{"compound": "Pb2TeS", "space_group": "Cm", "method": "DFT (PBEsol)", "formation energy from the elements [eV/atom]": -0.42}
{"compound": "W₃GaC", "space_group": "Pm-3m", "method": "DFT (PBEsol)", "bulk modulus B [GPa]": 280}
{"compound": "thenardite (anhydrous sodium sulfate)", "space_group": "Fddd", "system": "(001)-plane biaxial strain: +4.5%", "method": "WC", "conduction-band effective mass [mₑ]": 0.52}
{"compound": "W₄Mo", "space_group": "R-3m", "method": "DFT (PBEsol)", "remark": "without LO-TO splitting", "highest-frequency Γ mode without LO–TO splitting [cm^-1]": 238}
{"compound": "Au₄N₃Br₂Cl", "space_group": "C2", "system": "+3% [100] uniaxial strain, lateral dimensions fixed", "method": "r2SCAN meta-GGA", "mean nearest-neighbour distance [angstrom]": 2.162, "min. N–1NN distance [angstrom]": 2.002, "d_max from N to its first coordination shell [angstrom]": 2.080}
{"compound": "ZrMoN₂", "space_group": "P-6m2", "system": "(0001)-plane biaxial strain: +1.5%", "method": "DFT (PBEsol)", "DOS near EF (about ±0.2 eV) [states/eV per atom]": 0.284, "⟨vF⟩ [10⁵ m/s]": 2.253, "E(ε) − E(0) [meV atom⁻¹]": 8.090, "average in-plane stress (σxx + σyy)/2 (tensile > 0) [GPa]": 8.397}
{"compound": "Mo₂Re₂SSe₇", "space_group": "P3m1", "system": "pressure: 2 GPa", "method": "r2SCAN+rVV10", "DOS near EF (about ±0.4 eV) [states/eV per atom]": 0.556}
{"compound": "TiS3", "space_group": "P21/m", "method": "PBE+D3(BJ)", "min. Ti–1NN distance [angstrom]": 2.451, "d_max from Ti to its first coordination shell [angstrom]": 2.610}
{"compound": "Al₄PAs₃", "space_group": "Amm2", "method": "GFN1-xTB (tight binding)", "energy measured from that of the Cm ordering with an unlike-pair fraction of 42% [meV atom⁻¹]": 0.345}
{"compound": "Al₃InP₄", "space_group": "P-43m", "system": "(001)-plane biaxial strain: +0.5%", "method": "HSE06@PBE", "computed VBM–CBM gap [eV]": 2.35}
{"compound": "Ce₂Co₂AlAs", "space_group": "P4mm", "method": "PET-OMat-S (machine-learned potential)", "bulk modulus B [GPa]": 58}
{"compound": "Cu₃Au₅", "space_group": "I4/mmm", "system": "-0.8% [110] uniaxial strain", "method": "EAM (force field)", "volume per atom [Å^3/atom]": 14.6}
{"compound": "Mg2Sn2Se3S", "space_group": "I4/mmm", "system": "at 1 GPa", "method": "PW91", "remark": "doubtful", "DOS near EF (about ±0.2 eV) [states/eV per atom]": 0.072}
{"compound": "Sn₂SbI", "space_group": "P4/mmm", "method": "DFT (PBE)", "mass per unit volume [g/cm3]": 5.988, "mean nearest-neighbour distance [angstrom]": 3.190, "lattice parameter a [angstrom]": 4.596, "unit-cell parameter c [angstrom]": 6.380, "mean bond length between the Sn site and its 6 nearest neighbours [angstrom]": 3.230}
{"compound": "La", "space_group": "I4/mmm", "method": "AM05+SOC", "computed VBM–CBM gap [eV]": 0.00, "experiment": "La (Fm-3m): band gap = 0 eV (a metal, no gap)"}
{"compound": "PrRu₃C₂", "space_group": "P6/mmm", "method": "DFT (PBE)", "formation energy from the elements [eV/atom]": -0.12}
{"compound": "Pb₃ZrTi₂O₉", "space_group": "P4mm", "method": "MACE-MPA-0 (machine-learned potential)", "remark": "without LO-TO splitting", "highest-frequency Γ mode without LO–TO splitting [cm^-1]": 884}
{"compound": "WMoS₄", "space_group": "P-6m2", "method": "r2SCAN+D3(BJ)", "lattice parameter a [angstrom]": 3.168, "unit-cell parameter c [angstrom]": 12.38, "mass per unit volume [g/cm3]": 6.298, "mean nearest-neighbour distance [angstrom]": 2.402}
{"compound": "BaPbSn2O6", "space_group": "Amm2", "method": "HSE06 hybrid DFT", "computed direct gap Eg,dir [eV]": 3.366}
{"compound": "HfZrO₄ (HZO)", "space_group": "Cmmm", "method": "SevenNet-l3i5+D3(BJ) (machine-learned potential)", "remark": "without LO-TO splitting", "highest-frequency Γ mode without LO–TO splitting [cm^-1]": 775}
{"compound": "NaMnF₃ (sodium manganese trifluoride)", "space_group": "Pm-3m", "method": "MACE-MPA-0 (machine-learned potential)", "remark": "not the ground state", "bulk modulus B [GPa]": 62}
{"compound": "ZrW₂Mo", "space_group": "P2/m", "system": "pressure: 20 GPa", "method": "DFT (PBE)", "computed VBM–CBM gap [eV]": 0.00}
{"compound": "Sr₂NbTiO₆", "space_group": "P4/mmm", "method": "SevenNet-l3i5 (machine-learned potential)", "shear modulus (VRH average) [GPa]": 81.06, "E_Hill [GPa]": 208.6, "C11 [GPa]": 308.7, "C12 [GPa]": 95.09, "C13 [GPa]": 91.64, "C33 [GPa]": 294.2}
{"compound": "Ta₂Nb₄C₃N₃", "space_group": "P3m1", "method": "DFT-LDA", "volume per atom [Å^3/atom]": 10.7}
{"compound": "CsMgBi", "space_group": "P4/nmm", "method": "DFT-LDA", "directional harmonic mean hole mass ⟨1/mh*⟩⁻¹ [mₑ]": 0.381, "shear modulus (VRH average) [GPa]": 11.82, "E_Hill [GPa]": 29.99, "C11 [GPa]": 47.31, "C12 [GPa]": 7.13}
{"compound": "In₃GaSe₂S₂", "space_group": "P3m1", "system": "(0001)-plane biaxial strain: +3%", "method": "PET-MAD-S 1.6+D3(BJ) (machine-learned potential)", "E(ε) − E(0) [meV atom⁻¹]": 13.46, "average in-plane stress (σxx + σyy)/2 (tensile > 0) [GPa]": 2.560}
{"compound": "NbCl₅ (niobium pentachloride)", "space_group": "I4/m", "method": "PBE+D3(BJ)", "formation energy from the elements [eV/atom]": -1.28, "experiment": "NbCl5 (monoclinic, C2/m): formation enthalpy = -797.5 kJ/mol (298 K)"}
{"compound": "Mg₂HfGeO₆", "space_group": "R3", "method": "mBJ", "conduction-band effective mass [mₑ]": 0.60}
{"compound": "Sr₂HfSnO₆", "space_group": "P4/mmm", "method": "DFT (PBE)", "conduction-band effective mass [mₑ]": 0.30}
{"compound": "TaW₄", "space_group": "C2/m", "method": "DFT (PBE)", "volume per atom [Å^3/atom]": 16.3}
{"compound": "Bi₃Te₂Se", "space_group": "P3m1", "system": "-4.5% [1-100] uniaxial strain", "method": "optB86b-vdW", "computed VBM–CBM gap [eV]": 0.00}
{"compound": "Cd2Ge", "space_group": "Fm-3m", "method": "WC", "DOS near EF (about ±0.2 eV) [states/eV per atom]": 0.255, "⟨vF⟩ [10⁵ m/s]": 9.309}